Computed values

WGeSi [Cm, monoclinic], under uniaxial strain of -4.5% in the [010] direction, other dimensions fixed by PBEsol → N(E) within ~0.4 eV of EF 0.210 states/eV per atom, total energy per atom referenced to zero strain 38.62 meV atom⁻¹, tension-positive uniaxial stress -19.99 GPa
Nb2CN [R-3m, rhombohedral] by PBEsol → N(E) within ~0.4 eV of EF 0.327 states/eV per atom
MnRu2Al [I4/mmm], -1% biaxial strain in the (001) plane by r²SCAN+rVV10 → N(E) within ~0.4 eV of EF 0.428 states/eV per atom, largest atomic spin magnetic moment 2.826 μB
BaSr2Nb3O9 [P4/mmm, tetragonal], under biaxial strain of +2.4% in the (110) plane, other dimensions fixed by PBE → N(E) within ~0.4 eV of EF 0.267 states/eV per atom, direction-averaged in-plane stress σip (positive for tension) 8.405 GPa
ordered WSnS1.5Se2.5 [P3m1, trigonal] by LDA → N(E) within ~0.4 eV of EF 0.302 states/eV per atom
Nb3WSe8 [Imm2, orthorhombic] by PBE (remark: doubtful) → N(E) within ~0.4 eV of EF 0.591 states/eV per atom
Mn2AuGa [P4/mmm] by LDA → N(E) within ~0.4 eV of EF 0.671 states/eV per atom, largest atomic spin magnetic moment 3.361 μB
Nb2MoO6 [P4_2/mnm, tetragonal], -1.5% [001] uniaxial strain by PBEsol → N(E) within ~0.4 eV of EF 0.388 states/eV per atom, total energy per atom referenced to zero strain 2.660 meV atom⁻¹, tension-positive uniaxial stress -4.843 GPa
Nb3WNi4Si4 [Pm, monoclinic] by vdW-DF → N(E) within ~0.4 eV of EF 0.568 states/eV per atom
CrNbS2O10 [P4, tetragonal], under uniaxial strain of +3% in the [100] direction, other dimensions fixed by PBEsol (remark: doubtful) → N(E) within ~0.4 eV of EF 0.268 states/eV per atom, DOS spin polarization near EF 50.46 %
B4Ge [R-3m, rhombohedral] by r2SCAN → N(E) within ~0.4 eV of EF 0.037 states/eV per atom
ordered ReS0.75Se0.5Te0.75 [P3m1, trigonal] by LDA → N(E) within ~0.4 eV of EF 0.758 states/eV per atom
MnTe2 [Pa-3, cubic] by revPBE → N(E) within ~0.4 eV of EF 0.617 states/eV per atom, DOS spin polarization near EF -8.80 %, largest atomic spin magnetic moment 3.438 μB; vs lab value: ordered moment 5 μB (pyrite, for Mn)
V3W4N7 [P3m1, trigonal], -0.8% [0001] uniaxial strain by r2SCAN → N(E) within ~0.4 eV of EF 0.421 states/eV per atom, total energy per atom referenced to zero strain 1.430 meV atom⁻¹, tension-positive uniaxial stress -5.883 GPa
HfVTi2O8 [Cmmm] by PBEsol (remark: doubtful) → N(E) within ~0.4 eV of EF 0.274 states/eV per atom, DOS spin polarization near EF 92.05 %
ordered TaZr0.5Ti0.5O4 [Pmm2, orthorhombic] by PBEsol (remark: doubtful) → N(E) within ~0.4 eV of EF 0.483 states/eV per atom, DOS spin polarization near EF 75.59 %
Sc5Al2P7 [C2/m, monoclinic], biaxially strained by +2% in the (010) plane by vdW-DF-cx → N(E) within ~0.4 eV of EF 0.167 states/eV per atom, total energy per atom referenced to zero strain 10.18 meV atom⁻¹, direction-averaged in-plane stress σip (positive for tension) 4.328 GPa
ordered GeS1.25Se0.75 [Cm, monoclinic] by PBEsol (remark: doubtful) → N(E) within ~0.4 eV of EF 0.246 states/eV per atom
TiNb3Ru8Al4 [R-3m, rhombohedral] by PBEsol → N(E) within ~0.4 eV of EF 0.277 states/eV per atom
Co3NiSi8 [C2/m, monoclinic], under biaxial strain of +1% in the (001) plane, other dimensions fixed by PBEsol → N(E) within ~0.4 eV of EF 0.274 states/eV per atom, total energy per atom referenced to zero strain 3.238 meV atom⁻¹, direction-averaged in-plane stress σip (positive for tension) 4.093 GPa
NaVO2 [C2/m, monoclinic] by PBEsol → N(E) within ~0.4 eV of EF 0.553 states/eV per atom, largest atomic spin magnetic moment 1.216 μB; vs lab value: ordered moment 0.98 μB (powder, for V)
Pt8Ge3Si5 [Pm], +1% biaxial strain in the (001) plane by rSCAN → N(E) within ~0.4 eV of EF 0.251 states/eV per atom
HfTi2NbSi8 [Amm2, orthorhombic] by PBEsol → N(E) within ~0.4 eV of EF 0.338 states/eV per atom
hexagonal Ta5Si3 [P6_3/mcm, hexagonal] by PBEsol → N(E) within ~0.4 eV of EF 0.632 states/eV per atom